First-principles data

Within r²SCAN, the (101) surface of SrMgAu in Pnma (ending in SrAu over Sr) is found to have a tensile surface stress averaged over directions of 0.8 N/m.
Within r²SCAN, half-Heusler NbRuSb (100) (terminated by half a layer of Ru, with NbSb beneath) is found to have a tensile surface stress averaged over directions of 1.6 N/m.
Within HSE, the H interstitial in CdIn4As4S in R3m, rhombohedral is found to have a transition level above valence band (+1/0) of 0.47 eV and a transition level below conduction band (+1/0) of 0.00 eV.
Interstitial Ga (Ga_i) diffusion in Si3N4 (silicon nitride) in P63/m, hexagonal (β-phase, q=+1) was studied in HSE, where its migration barrier (along [0 0 1]) equals 0.04 eV.
Within r2SCAN+rVV10, C18H36La2O18S6 (01-1) in P-1, triclinic (terminated by H (out of CH2), with H (out of H2S), half a layer of H, HS (out of H2S), O, CH (out of CH2) and CO beneath, from the bulk band edges) is found to have an electron affinity of 1.47 eV.
A N-for-S substitution in spinel ZnSc2S4 (in the growth that favours it most) was studied in r2SCAN with HSE06 band edges, where its formation energy with Fermi level at valence band top (charge +1) equals 2.34 eV and its formation energy with Fermi level at valence band top (charge -1) equals 2.79 eV.
Se vacancy in SrLaAuSe2S in Cmcm was studied in HSE (remark: further charges may be stable), where its transition level above valence band (+2/0) equals 0.66 eV and its transition level below conduction band (+2/0) equals 1.43 eV.
A F-for-O substitution in triclinic CaSi2O5 (site 2i at 0.07 0.2 0.39, in the growth that favours it most) was studied in r2SCAN with HSE06 band edges, where its formation energy with Fermi level at valence band top (charge +1) equals -3.06 eV and its formation energy with Fermi level at valence band top (charge -1) equals 7.44 eV.
As3Se4 in C2/m, monoclinic was studied in r2SCAN+rVV10, where its layer spacing in the crystal equals 12.36 Å and its shortest contact between layers equals 3.56 Å.
The (010) surface of BaRh2(P2O7)2 in P-1 (ending in half a plane of Ba over O, from the bulk band edges) was studied in r²SCAN, where its ionization energy equals 5.31 eV.
Interstitial K (K_i) diffusion in HfO2 (hafnium oxide) in P21/c, monoclinic (monoclinic, q=+1) was studied in r²SCAN, where its migration barrier (along [0 1 0]) equals 2.23 eV, its upper bound on the migration barrier (within the (-1 0 2) plane) equals 2.41 eV and its upper bound on the migration barrier (in all three dimensions) equals 2.74 eV.
Within r²SCAN, SrRu3O12 (0001) in R3c, rhombohedral (terminated by 3 O, with 3 O and 3 Ru beneath and, on the other side, Sr-terminated, with 3 O beneath) is found to have a mean surface energy of 0.16 J/m² and a mean tensile surface stress averaged over directions of -0.1 N/m.
Within r²SCAN, a S-for-As substitution adjacent to a Si-for-Ga substitution in GaAs (gallium arsenide) is found to have a binding energy (positive if they attract) (S_As(+1) + Si_Ga(+1) → S_As–Si_Ga(+2)) of -0.59 eV.
An As antisite on the Ga site in luzonite Ga0.75Al0.25As was studied in HSE (remark: further charges may be stable), where its transition level above valence band (+2/+1) equals 0.60 eV, its transition level below conduction band (+2/+1) equals 1.06 eV, its transition level above valence band (+1/0) equals 0.99 eV and its transition level below conduction band (+1/0) equals 0.67 eV.
Within r2SCAN with HSE06 band edges, the Mg self-interstitial in hexagonal rubidium magnesium fluoride (remark: further charges may be stable) is found to have an emission width at 300 K (hole capture at charge +1) of 0.75 eV.
A random alloy of V0.25Rh0.75O2 in Pmma was studied in r2SCAN+U, where its formation energy equals -1.40 eV per atom.
Within r²SCAN, Sc2GeO5 in C2/c is found to have a volume of 12.7 Å³ per atom. Experimentally, Sc2GeO5 (C2/c) has a volume of 12.69 Å³/atom (diffraction).
Within r²SCAN, Mg2WO5 (010) in Cmcm, orthorhombic (terminated by 2 O, with 2 Mg beneath, from the bulk band edges) is found to have an electron affinity of 4.54 eV.
Be on In's site in zinc-blende InP in F-43m (in the growth that favours it most) was studied in r2SCAN+rVV10 with HSE06 band edges, where its formation energy with Fermi level in mid gap equals 0.58 eV.
A Se vacancy in ordered Hg0.5Zn0.5Se in I-42d, tetragonal was studied in r2SCAN+rVV10 with HSE06 band edges, where its transition level above valence band (+2/0) equals 0.50 eV and its transition level below conduction band (+2/0) equals 0.50 eV.
A Si-for-Y substitution adjacent to an O vacancy in cubic yttrium oxide in Ia-3, cubic was studied in PBE0, where its binding energy (positive if they attract) (Si_Y(+1) + v_O(+2) → Si_Y–v_O(+3)) equals 0.83 eV, its binding energy (positive if they attract) (Si_Y(+1) + v_O(+1) → Si_Y–v_O(+2)) equals 0.51 eV, its binding energy (positive if they attract) (Si_Y(+1) + v_O(0) → Si_Y–v_O(+1)) equals 0.70 eV and its binding energy (positive if they attract) (Si_Y(-1) + v_O(0) → Si_Y–v_O(-1)) equals 0.93 eV.
Within r2SCAN with HSE06 band edges, the Co interstitial in 3C-silicon carbide is found to have a unpaired electrons (charge +3) of 0.00, a unpaired electrons (charge +1) of 2, a unpaired electrons (charge 0) of 1 and a unpaired electrons (charge -1) of 0.00.
Within r2SCAN+rVV10 with HSE06 band edges, a Cr-for-In substitution in ordered In0.5Al0.5Sb in P-4m2, tetragonal is found to have a transition level above valence band (0/-1) of 0.53 eV, a transition level below conduction band (0/-1) of 0.73 eV, a transition level above valence band (-1/-2) of 1.17 eV and a transition level below conduction band (-1/-2) of 0.09 eV.
The (100) facet of AgHfO(PO4) in C2/c, monoclinic (O-terminated, with O and AgHfOP beneath, from the bulk band edges) was studied in HSE, where its electron affinity equals 2.71 eV.
Within r2SCAN with HSE06 band edges, a Li-for-Be substitution in ZnBe2S3 in Fdd2, orthorhombic (site 8a at 0 0 0.5) (remark: further charges may be stable) is found to have a transition level above valence band (0/-1) of 0.46 eV and a transition level below conduction band (0/-1) of 3.64 eV.
The (110) surface of PtSnTe in P213 (ending in half a plane of Sn over Pt2SnTe, from the bulk band edges) was studied in r²SCAN, where its electron affinity equals 4.47 eV.
Dy3CoAlS7 (10-10) in P63, hexagonal (S-terminated, with S and Dy beneath) was studied in r²SCAN, where its outer atoms move out from slab middle (S) equals -0.26 Å.
A Cr-for-Sn substitution in MgSnAsP in I212121, orthorhombic was studied in r2SCAN+rVV10 with HSE06 band edges, where its transition level above valence band (+1/0) equals 0.10 eV, its transition level below conduction band (+1/0) equals 1.61 eV, its transition level above valence band (0/-1) equals 1.14 eV and its transition level below conduction band (0/-1) equals 0.57 eV.
A neutral N vacancy in Nb4Fe2N in Fd-3m, cubic (N-rich) was studied in r²SCAN, where its formation energy equals 4.40 eV.
Within r2SCAN+rVV10, the (100) surface of GeTe2 in I-42d (ending in half a plane of Ge over 2 Te, from the bulk band edges) is found to have an electron affinity of 4.53 eV.
A Li-for-Sr substitution in ordered Sr0.5Ca0.5F2 in R-3m, rhombohedral was studied in r2SCAN with HSE06 band edges (remark: further charges may be stable), where its zero phonon line (electron capture at charge 0) equals 6.03 eV, its relaxation energy (electron capture at charge 0) equals 3.27 eV, its mean phonon energy (electron capture at charge 0) equals 39 meV, its lower bound on the Huang Rhys factor (electron capture at charge 0) equals 84.1, its classical barrier to nonradiative capture (electron capture at charge 0) equals 0.58 eV and its emission peak if radiative (electron capture at charge 0) equals 2.76 eV.
Within r2SCAN+rVV10, δ-gallium selenide (0001) (Se-terminated, with Ga beneath, from the bulk band edges) is found to have an ionization energy of 5.27 eV. As measured, GaSe (P-6m2) has an ionisation energy of 5.4 eV (ultraviolet photoemission in ultrahigh vacuum).